{"formula": "Ga2PAs", "sg": "P3m1", "case": "(0001)-plane biaxial strain: +0.8%", "xc": "PBEsol", "remark": "without LO-TO splitting", "highest zone-center phonon frequency [cm⁻¹]": 347}
{"formula": "GaAlNAs", "sg": "P-6m2", "xc": "PET-OMAD-S (machine-learned potential)", "remark": "without LO-TO splitting", "highest zone-center phonon frequency [cm⁻¹]": 491}
{"formula": "Co2NBr", "sg": "P3m1", "xc": "PET-OMat-S (machine-learned potential)", "remark": "without LO-TO splitting", "highest zone-center phonon frequency [cm⁻¹]": 567}
{"formula": "C", "sg": "Fd-3m", "case": "-3% uniaxial strain along [001]", "experiment": "unstrained C (diamond, Fd-3m): highest zone-centre phonon = 1332 cm⁻¹ (single crystal, Raman)", "xc": "LCBOP (force field)", "remark": "without LO-TO splitting", "highest zone-center phonon frequency [cm⁻¹]": 1261}
{"formula": "Al2PAs", "sg": "P-4m2", "xc": "PBE", "remark": "without LO-TO splitting", "highest zone-center phonon frequency [cm⁻¹]": 430}
{"formula": "La2GeBr2", "sg": "R-3m", "xc": "LDA", "remark": "without LO-TO splitting", "highest zone-center phonon frequency [cm⁻¹]": 186}
{"formula": "Al2InGaO6", "sg": "R3", "case": "in the unit cell of Sc2InGaO6", "xc": "PBEsol", "remark": "without LO-TO splitting", "highest zone-center phonon frequency [cm⁻¹]": 547}
{"formula": "cuprite (dicopper oxide)", "experiment": "highest zone-centre phonon = 605 cm⁻¹ (cuprite, single crystal, infrared reflectance with Kramers-Kronig transformation)", "xc": "PBE", "remark": "without LO-TO splitting", "highest zone-center phonon frequency [cm⁻¹]": 615}